Simulation summary

Na2ScInCl6 (space group R3)
functional: mTASK
remark: doubtful
orientationally averaged effective hole mass (harmonic average): 4.075 m₀

SbGa3N4 (space group Cm)
functional: PET-OMat-S (machine-learned potential)
lowest zone-centre optic mode frequency (negative when imaginary): 56.14 cm^-1

Ni2Fe (space group P2/m)
functional: PBEsol
lattice parameter a: 4.290 Å
b-axis lattice constant: 2.466 Å
c lattice constant: 6.043 Å
crystal density: 9.001 g/cm³
mean NN distance: 2.442 Å
lattice angle β of the conventional cell: 90.62 degrees
observed: Ni2Fe (awaruite, Pm-3m): density = 8.1 g/cm³ (natural mineral, specific gravity, minor Co, S and SiO2)

In2Al2STe3 (space group P3m1), +1% biaxial strain in the (0001) plane
functional: MACE-MPA-0+D3(BJ) (machine-learned potential)
cell volume per atom: 31.3 Å3/atom

Li3GaN2 (space group Ia-3), -3% biaxial strain in the (110) plane
functional: r2SCAN
theoretical energy band gap: 3.07 eV
observed: unstrained Li3GaN2 (Ia-3): optical gap = 4.15 eV (optical absorbance)

triclinic Zn4Sn4PNAs6 (space group P1)
functional: SevenNet-0+D3(BJ) (machine-learned potential)
enthalpy of formation: -0.08 eV per atom

hexagonal niobium sulfide NbS (space group P-6m2), +1% (10-10) biaxial strain
functional: r²SCAN+rVV10+SOC
cell volume per atom: 15.7 Å3/atom
observed: unstrained NbS (P-6m2): volume = 15.55 Å³/atom (diffraction)

tetragonal Co-Ga compound Co4Ga (space group I4/m), -3.6% (001) biaxial strain
functional: HSE06
magnetization M: 1.33 Bohr magnetons per atom

H4MnSb3NS6 (space group R3)
functional: PBEsol
cell volume per atom: 18.1 Å3/atom

monoclinic strontium vanadium iodide SrVI4 (space group P2/m)
functional: r²SCAN+rVV10
magnetization M: 0.50 Bohr magnetons per atom

tetragonal Cd-Sn compound Cd5Sn3 (space group P4/mmm)
functional: PET-OMat-S (machine-learned potential)
enthalpy of formation: 0.03 eV per atom

monoclinic Mo-W-Co-Al compound MoWCoAl6 (space group P2)
functional: r2SCAN
cell volume per atom: 14.4 Å3/atom

monoclinic cobalt aluminum chloride CoAlCl6 (space group C2/m)
functional: SCAN+rVV10
remark: doubtful
electron effective mass m*: 5.73 m₀

trigonal Nb-Ti-Mo compound Nb2Ti3Mo4 (space group P-3m1)
functional: MACE-MPA-0 (machine-learned potential)
cell volume per atom: 16.5 Å3/atom

ilmenite-type ZnGeO3 (space group R-3), +2.25% shear strain between [0001] and [1-100]
functional: AK13
remark: doubtful
orientationally averaged effective hole mass (harmonic average): 2.332 m₀

trigonal Pt-Al compound Pt2Al3 (space group P-3m1)
functional: MEAM (force field)
cell volume per atom: 16.2 Å3/atom